Calculated properties

1. Mo2 Se3 Te1 [Cm], atomically thin sheet, 1 layer: PBE+D3(BJ) cleavage energy 0.57 J/m^2
2. TiSi2-type TiGe₂: DFT (PBEsol) heat of formation -0.53 eV/atom
3. La1 Y2 [P6̄m2]: PET-OMat-S (machine-learned potential) G_Hill 16.33 GPa, polycrystalline Young's modulus (Hill) 41.81 GPa, elastic stiffness constant C11 52.26 GPa, elastic stiffness constant C12 18.26 GPa, elastic stiffness constant C13 21.79 GPa, elastic stiffness constant C33 58.63 GPa
4. tetragonal LaC2 [I4/mmm], (100) surface, 3.9 Å film: DFT (PBEsol) calculated bandgap 0.00 eV; vs experimental value: bulk LaC2 (I4/mmm): band gap = 0 eV (a metal, no gap)
5. W3SiGe5 [Fmm2]: MACE-MPA-0 (machine-learned potential) bulk modulus B 182 GPa
6. Al1 N4 Sc3 [P4̄3m]: DFT (PBEsol) low-frequency dielectric constant 12.0
7. Nb2W2MoS10 [Cm]: r²SCAN+D3(BJ)-ATM mean density of states in a window of roughly ±0.4 eV centred on E_F 0.332 states/eV per atom
8. Cd3AlGaSnO8 [Cm]: revTPSS m_e* 0.17 mₑ
9. AgAsO2 [C2]: HSE06@PBE calculated bandgap 3.56 eV
10. Ag2 Cd1 Mg1 [Fm3̄m], neutral Mg on the Cd site (MgCd), 32-atom cell, from the pure elements: DFT (PBEsol) E_form -0.25 eV
11. Se3 Y2 [R3̄m], atomically thin sheet, 3 layers: PBE+D3(BJ) avg. NN distance r_NN 2.789 Å, thickness t measured between outermost atomic centres 25.45 Å, average spacing between adjacent layers 9.483 Å
12. (112̄0) Al2 As1 P1 surface [P3m1], 3.9 Å film: HSE06@PBE ionization potential 6.29 eV